BiPd4Te7 (#156)
functional: optB86b-vdW
net magnetic moment: 0.00 μB/atom

Sr2RhTaO6 (#14)
functional: GGA-PBE
net magnetic moment: 0.00 μB/atom

BaSr3CuO5 (Cmcm)
functional: r²SCAN
largest atomic moment: 0.50 μB
magnetisation: 0.00 T
lead of parallel spins over the best other order: -85 meV per magnetic atom

NbMoO4 (#109)
functional: r²SCAN
density: 6.13 g/cm³
energy above competing phases: 48 meV/atom
cohesive energy: 6.33 eV/atom
states at Fermi level: 0.18 per eV per atom

BiIrF6 (#148)
functional: HSE
calculated least direct gap: 3.33 eV

Ba4Fe4O9 (#69)
functional: r²SCAN
calculated least direct gap: 1.36 eV

Gd2LuPt2 (C2/m)
functional: r²SCAN
density: 11.99 g/cm³
energy above competing phases: 41 meV/atom
cohesive energy: 5.82 eV/atom
states at Fermi level: 0.65 per eV per atom

TaIr7 (#123)
functional: r²SCAN
bulk modulus: 361 GPa

NaBF4 (#31)
functional: r²SCAN
volume: 11.8 Å³/atom
experiment: NaBF4 (Cmcm): volume 12.11 Å³/atom (diffraction)

LuHfAsSe (#160)
functional: r²SCAN
bulk modulus: 98 GPa

LiMgN (#131)
functional: r²SCAN
volume: 10.2 Å³/atom

lautite (CuAsS)
functional: HSE
calculated least direct gap: 0.97 eV

K2Ni3As4 (#69)
functional: GGA-PBE
net magnetic moment: 0.00 μB/atom

Na2CuCoF6 (#14)
functional: r²SCAN
largest atomic moment: 2.58 μB
magnetisation: 0.00 T
lead of parallel spins over the best other order: -15 meV per magnetic atom

CsTaCl6 (C2/c)
functional: HSEsol
calculated band gap: 4.06 eV

NaGeTaO5 (#15)
functional: r²SCAN
bulk modulus: 91 GPa

C15 PuMn2 (#227)
functional: GGA-PBE
largest atomic moment: 4.65 μB
magnetisation: 0.21 T
size of the spin polarisation at Fermi level: 75 %

SrZn2 (#74)
functional: r²SCAN
density: 5.18 g/cm³
energy above competing phases: -16 meV/atom
cohesive energy: 1.83 eV/atom
states at Fermi level: 0.52 per eV per atom

Ba2FeTiO6 (#139)
functional: r2SCAN+U
largest atomic moment: 3.71 μB
magnetisation: 0.37 T
size of the spin polarisation at Fermi level: 86 %
lead of parallel spins over the best other order: 13 meV per magnetic atom

CrIrP (P-62m)
functional: GGA-PBE
density: 11.21 g/cm³
energy above competing phases: 71 meV/atom
cohesive energy: 5.38 eV/atom
states at Fermi level: 0.54 per eV per atom

CuVSe2 (#122)
functional: r2SCAN+rVV10
net magnetic moment: 0.50 μB/atom

La2MgZrO6 (#12)
functional: r²SCAN
volume: 13.2 Å³/atom

Zr2PdAu3Zn2 (#129)
functional: GGA-PBE
formation energy: -0.52 eV/atom

CaVO2 (#227)
functional: r²SCAN
volume: 11.5 Å³/atom